Calculated properties

compound, space group, case, method, remark, highest optical phonon frequency at Γ [cm-1], experiment
ZrBaO₃, "Cmmm, No. 65", in the unit cell of PbZrO₃, CHGNet 0.3.0 (machine-learned potential), without LO-TO splitting, 486, "unstrained ZrBaO3 (cubic perovskite, Pm-3m): highest zone-centre phonon = 516 cm⁻¹ (single crystal, infrared reflectivity with Kramers-Kronig analysis)"
InBN₂, "P3m1, No. 156", -, PET-OMat-S (machine-learned potential), without LO-TO splitting, 1127, -
V₂GdNdO₆, "P4/mmm, No. 123", -, MACE-MPA-0 (machine-learned potential), without LO-TO splitting, 654, -
CuGeP₂, "I-42d, No. 122", -, PET-OMat-S (machine-learned potential), without LO-TO splitting, 344, -